{"formula": "CaLi2Na2P2", "sg": "R-3m", "xc": "SG4", "E_form [eV per atom]": -0.64}
{"formula": "Bi2S2Se", "sg": "R3m", "xc": "PBEsol on HSE06 bands + spin-orbit coupling", "isotropic average of the electron mobility at T = 300 K [cm² V⁻¹ s⁻¹]": 340.7, "basal-plane electron mobility at 300 K [cm² V⁻¹ s⁻¹]": 407.0, "electron mobility along the c axis at 300 K [cm² V⁻¹ s⁻¹]": 208.2, "300 K hole mobility μp, avg. over crystal directions [cm² V⁻¹ s⁻¹]": 112.2, "μh,ab (300 K) [cm² V⁻¹ s⁻¹]": 128.8, "hole drift mobility μp (∥ c, T = 300 K) [cm² V⁻¹ s⁻¹]": 78.93, "measured": "Bi2S2Se (Pnma): electron mobility 21.1 cm²/(V s) (polycrystal, 99% dense, 6e+18 carriers per cm³, 295 K, Hall mobility, van der Pauw Hall effect)"}
{"formula": "BiLi2SbSe4", "sg": "P2/m", "case": "on the lattice of Li2BiSbS4", "xc": "DFT (r2SCAN)", "remark": "doubtful", "static dielectric constant κ": 70.4}
{"formula": "Al3As2Sb", "sg": "I-4m2", "xc": "GW (G0W0 from HSE06)", "calculated band gap Eg [eV]": 2.06}
{"formula": "cubic double perovskite barium magnesium tungstate", "xc": "M06", "calculated direct gap Eg,dir [eV]": 5.281}
{"formula": "Co3Si", "sg": "Pm-3m", "xc": "HSE12s", "calculated band gap Eg [eV]": 0.00, "measured": "Co3Si (phase not stated): band gap 0 eV (metallic, no gap)"}
{"formula": "ordered CaHf0.5Zr1.5Ir2", "sg": "C222", "xc": "r2SCAN+SOC", "density of electronic states g(E) within roughly 0.4 eV on either side of the Fermi level [states/eV per atom]": 0.601, "ΔH_mix relative to CaHf2Ir2 (I4/mmm) and CaZr2Ir2 (I4/mmm) [meV per atom]": 0.880}
{"formula": "Ge2NbW", "sg": "P-6m2", "xc": "DFT (r2SCAN)", "basal-plane ρλ [10⁻¹⁶ Ω m²]": 11.84, "c-axis resistivity scaling figure of merit (ρ0λ) [10⁻¹⁶ Ω m²]": 11.11}
{"formula": "CdS2SeZn2", "sg": "I-4m2", "case": "at 2 GPa", "xc": "DFT (r2SCAN)", "directionally averaged lattice thermal conductivity κL at 300 K [W/(m·K)]": 11.41, "in-plane (⊥ c) lattice thermal conductivity at 300 K [W/(m·K)]": 12.83, "mean κ_lat of the monoisotopic crystal at T = 300 K [W/(m·K)]": 11.92}
{"formula": "vulcanite copper(II) telluride", "case": "+4.5% biaxial strain in the (001) plane", "xc": "optPBE-vdW", "remark": "doubtful", "energy relative to the unstrained structure [meV per atom]": 18.54}
{"formula": "CGe5Sn2", "sg": "R3m", "xc": "HSE03", "calculated band gap Eg [eV]": 0.00}
{"formula": "SiSe2", "sg": "Ibam", "case": "at 6 GPa", "xc": "DFT (LDA)", "V/N [Å3/atom]": 21.4, "measured": "SiSe2 (Ibam) at ambient pressure: volume 28.25 Å³/atom (diffraction)"}